{"formula": "Ta", "sg": "Fm-3m, No. 225", "xc": "LAK", "remark": "doubtful: it includes the strain energy of another functional's geometry", "total energy with respect to the Cccm structure [meV/atom]": 108.8}
{"formula": "Mg₄PbS₃Se₂", "sg": "I4mm, No. 107", "xc": "r²SCAN-L", "remark": "doubtful: it includes the strain energy of another functional's geometry", "ΔHf [eV atom⁻¹]": -1.28}
{"formula": "BaMg2La", "sg": "Fm-3m", "xc": "GW (G₀W₀@PBEsol)", "density of states within about 0.2 eV of the Fermi energy [states/eV per atom]": 0.949, "average Fermi velocity [10⁵ m/s]": 3.621}
{"formula": "δ-GaSe", "case": "+1.2% shear strain between [11-20] and [0001]", "xc": "r²SCAN+D3(BJ)", "hole conductivity effective mass (directional harmonic mean) [m0]": 0.309, "energy relative to the unstrained structure [meV/atom]": 0.128, "shear component of the stress tensor [GPa]": 0.133, "measured": "GaSe (P63mc): hole mass 1.33 m_e (film, 2 layers, in the basal plane, room-temperature ARPES)"}
{"formula": "AuRbCs₄O₂Te", "sg": "P4/mmm, No. 123", "case": "on the lattice of Cs4RbAuO2Se", "xc": "HSE06", "calculated band gap Eg [eV]": 2.27}
{"formula": "SnHgCu₂Se₄", "sg": "Amm2, No. 38", "xc": "r2SCAN", "volume [A^3/atom]": 24.9, "measured": "SnHgCu2Se4 (I-42m): volume 24.25 Å³/atom (diffraction)"}
{"formula": "orthorhombic In₂Ba₂O₅", "case": "+2% uniaxial strain along [010]", "xc": "r2SCAN", "unit-cell edge length a [Å]": 16.54, "lattice constant b [Å]": 6.268, "unit-cell parameter c [Å]": 5.976, "theoretical density [g cm⁻³]": 6.266, "average nearest-neighbor distance ⟨dNN⟩ [Å]": 2.224, "minimum first-shell coordination distance d_min of Ba [Å]": 2.648, "measured": "In2Ba2O5 (Ima2): a = 16.754, b = 6.105, c = 5.973 Å (diffraction, on the paper's own axes)"}
{"formula": "W₄N₃", "sg": "Cmmm, No. 65", "xc": "r2SCAN", "theoretical density [g cm⁻³]": 16.58, "average nearest-neighbor distance ⟨dNN⟩ [Å]": 2.167, "unit-cell edge length a [Å]": 6.117, "lattice constant b [Å]": 8.544, "unit-cell parameter c [Å]": 2.980, "mean first-shell distance ⟨R⟩ for the W site [Å]": 2.201}
{"formula": "C₂₂H₁₂S₂", "sg": "P1, No. 1", "xc": "HSE06+D3(BJ)", "calculated band gap Eg [eV]": 1.79}
{"formula": "ScZr4In", "sg": "Cmmm", "xc": "HSE06", "volume [A^3/atom]": 23.2}
{"formula": "VTeS", "sg": "P2/m, No. 10", "case": "spins alternating (010) planes", "xc": "HISS", "density of states within about 0.4 eV of the Fermi energy [states/eV per atom]": 0.183, "near-EF spin polarization [%]": 19.26, "maximum atom-resolved spin moment [Bohr magnetons]": 1.736}
{"formula": "ordered In₀.₂Ga₀.₂Al₀.₆Sb", "sg": "Cm, No. 8", "case": "+0.8% biaxial strain in the (001) plane", "xc": "LDA", "calculated minimum vertical band gap [eV]": 0.450}
{"formula": "C₄H₄TlI₃N₂", "sg": "P-1, No. 2", "xc": "LDA", "remark": "doubtful", "hole conductivity effective mass (directional harmonic mean) [m0]": 3.001}
{"formula": "Pt₅La₂Si₂", "sg": "P4/mmm, No. 123", "case": "on the lattice of Y2Pt5Si2", "xc": "PBEsol", "average nearest-neighbor distance ⟨dNN⟩ [Å]": 2.574, "mean first-shell distance ⟨R⟩ for the La site [Å]": 3.047}
{"formula": "Ca₂BaNP", "sg": "P4/mmm, No. 123", "case": "at 3 GPa", "xc": "r2SCAN", "unit-cell edge length a [Å]": 4.736, "theoretical density [g cm⁻³]": 3.711, "average nearest-neighbor distance ⟨dNN⟩ [Å]": 2.614, "minimum first-shell coordination distance d_min of Ca [Å]": 2.368, "maximum distance from Ca to its first-shell neighbors [Å]": 2.368, "change in cell volume [%]": -4.716}
{"formula": "TiWAl10", "sg": "P312", "xc": "AM05", "density of states within about 0.4 eV of the Fermi energy [states/eV per atom]": 0.505, "maximum atom-resolved spin moment [Bohr magnetons]": 0.000}
{"formula": "C₄H₂₀Cl₆Ir₂O₆", "sg": "P-1, No. 2", "case": "+3% uniaxial strain along [100]", "xc": "BEEF-vdW", "calculated minimum vertical band gap [eV]": 2.184}
{"formula": "AlB₂", "sg": "P6/mmm, No. 191", "case": "-1% uniaxial strain along [1-100]", "xc": "PBEsol", "volume [A^3/atom]": 8.4}
{"formula": "ErP", "sg": "Fm-3m", "xc": "PBEsol", "remark": "not the ground state", "calculated band gap Eg [eV]": 0.00}
{"formula": "Ca₂C", "sg": "Fm-3m, No. 225", "xc": "WC", "volume [A^3/atom]": 20.0}
{"formula": "ordered BiSn₀.₅Ge₀.₅SbTe₄", "sg": "Pm, No. 6", "xc": "rev-vdW-DF2", "remark": "doubtful: the gap is so narrow that the bands may be inverted", "hole conductivity effective mass (directional harmonic mean) [m0]": 0.065}
{"formula": "Sr2SnH8", "sg": "C2/m", "case": "+2% biaxial strain in the (001) plane", "xc": "DD-r²SCANH", "calculated minimum vertical band gap [eV]": 4.384}
{"formula": "Ni₇Co₃", "sg": "Amm2, No. 38", "case": "-1% uniaxial strain along [100]", "xc": "PBEsol", "net magnetic moment μ [Bohr magnetons per atom]": 0.94}
{"formula": "Ni₂LaCaSi₄", "sg": "Amm2, No. 38", "xc": "PET-OMat-S (machine-learned potential)", "volume [A^3/atom]": 17.5}
{"formula": "palmierite-type Nb₂Ba₃O₈", "sg": "R-3m, No. 166", "xc": "PBEsol", "average electron effective mass [m0]": 0.43}
{"formula": "FeTa₂Si₂", "sg": "P4/mbm, No. 127", "case": "at 8 GPa", "xc": "PBEsol", "volume [A^3/atom]": 13.6}
{"formula": "Sc3TiO", "sg": "Pm-3m", "xc": "r²SCAN+SOC", "remark": "not the ground state", "density of states within about 0.2 eV of the Fermi energy [states/eV per atom]": 0.868, "largest absolute orbital contribution to an atom's magnetic moment [Bohr magnetons]": 0.016}
{"formula": "In2TiSe3", "sg": "P21/m", "case": "on the lattice of In2HfSe3", "xc": "rev-vdW-DF2", "remark": "doubtful: the gap is so narrow that the bands may be crossed or inverted", "calculated band gap Eg [eV]": 0.02}
{"formula": "AlCuV", "sg": "P4/nmm, No. 129", "case": "-1% biaxial strain in the (100) plane", "xc": "r2SCAN", "unit-cell parameter c [Å]": 8.351, "theoretical density [g cm⁻³]": 5.974, "average nearest-neighbor distance ⟨dNN⟩ [Å]": 2.502, "minimum first-shell coordination distance d_min of Al [Å]": 2.535, "maximum distance from Al to its first-shell neighbors [Å]": 3.101, "out-of-plane strain ε⊥ for the (100) orientation [%]": 1.073}
{"formula": "ordered Mg₀.₅Cd₀.₅SnO₂", "sg": "Pmm2, No. 25", "xc": "LDA", "remark": "doubtful", "average electron effective mass [m0]": 1.12}
{"formula": "C₈H₁₄O₄", "sg": "P1, No. 1", "case": "at 2 GPa", "xc": "rVV10", "remark": "doubtful", "hole conductivity effective mass (directional harmonic mean) [m0]": 3.160}
{"formula": "C₆H₄ClNO₂", "sg": "P-1, No. 2", "xc": "PET-OMat-S+D3(BJ) (machine-learned potential)", "volume [A^3/atom]": 11.0, "measured": "volume 11.04 Å³/atom (90 K, diffraction)"}